Calculated properties

Ga₃AuSr₂ (P-6m2) by GGA-PBEsol → ρ(300 K) 38.4 uOhm cm
ZrTiBSe (P-6m2), on the lattice of ZrTiCSe by r²SCAN → ρ(300 K) 28.1 uOhm cm
SnY₂CaN (P4/mmm) by GGA-PBEsol → ρ(300 K) 34.6 uOhm cm
TaP₄ (C2/c) by GGA-PBEsol → ρ(300 K) 25.1 uOhm cm
W₂TaMo₂N₅ (P3m1) by GGA-PBEsol → ρ(300 K) 39.3 uOhm cm
L12 Rh₃Ta by GGA-PBEsol → ρ(300 K) 8.1 uOhm cm
Al₃AuZr₃Si₂ (P-62m) by GGA-PBEsol (remark: doubtful) → ρ(300 K) 172.5 uOhm cm
Mo2Rh3Ag3 (Amm2) by r²SCAN → ρ(300 K) 80.8 uOhm cm
Cu₂RhTi (I4/mmm) by r²SCAN → ρ(300 K) 19.5 uOhm cm
GaCuTi₄N₂ (P-6m2) by GGA-PBEsol → ρ(300 K) 50.1 uOhm cm
PtPdSi₂ (Pmc2₁) by GGA-PBEsol → ρ(300 K) 19.7 uOhm cm
Al₂Ni₄ZrY (P-6m2) by GGA-PBEsol → ρ(300 K) 23.3 uOhm cm
CaTiGa (P4/nmm), on the lattice of CaScGa by GGA-PBEsol → ρ(300 K) 49.6 uOhm cm
TiTa2Sb (P42/mmc), on the lattice of TiV2Sb by GGA-PBEsol → ρ(300 K) 57.7 uOhm cm
Al₄Co (I4/mmm) by GGA-PBEsol → ρ(300 K) 8.4 uOhm cm
ordered Zr₀.₅Hf₀.₅N (Pmmn) by r²SCAN → ρ(300 K) 18.6 uOhm cm
BaLaZn2Ge2 (P-3m1) by GGA-PBEsol → ρ(300 K) 94.9 uOhm cm
NiCaSiGe₂ (I4mm), on the lattice of CaPtSiGe2 by GGA-PBEsol → ρ(300 K) 22.3 uOhm cm
RuPd₂Sc₃ (P4/mmm) by GGA-PBEsol → ρ(300 K) 10.1 uOhm cm
MgSrSi₄ (P6/mmm) by GGA-PBEsol → ρ(300 K) 20.8 uOhm cm
AlPt (C2/m) by r²SCAN → ρ(300 K) 10.9 uOhm cm [observed: AlPt (cubic chiral B20 (FeSi type), P213): resistivity = 51 μΩ cm (single crystal, 300 K, electrical transport)]
Ta3NbMo2 (P4/mmm) by GGA-PBEsol → ρ(300 K) 11.4 uOhm cm
MoNbTaSi₆ (P2) by GGA-PBEsol → ρ(300 K) 43.2 uOhm cm
NiAgSb₂ (P-3m1) by GGA-PBEsol → ρ(300 K) 10.4 uOhm cm
CaIrCoSi2 (I-4m2) by r²SCAN → ρ(300 K) 11.8 uOhm cm
ordered CuGa₀.₅In₁.₅ (P-4m2) by GGA-PBEsol → ρ(300 K) 6.2 uOhm cm
AgZnZrHf (P4mm), on the lattice of HfZrAuAg by r²SCAN → ρ(300 K) 25.5 uOhm cm
Sn₂GaCuBa (I4mm), on the lattice of BaPtGaSn2 by r²SCAN → ρ(300 K) 17.2 uOhm cm
NiTaSi (F-43m), -2% biaxial strain in the (001) plane by r²SCAN (remark: doubtful) → ρ(300 K) 68.4 uOhm cm
L12 Rh₃Zr by GGA-PBEsol → ρ(300 K) 11.5 uOhm cm
LuRu2Ga2B (P4/mmm) by r²SCAN → ρ(300 K) 28.8 uOhm cm
TaZr₃Si₄ (Pm) by GGA-PBEsol → ρ(300 K) 29.2 uOhm cm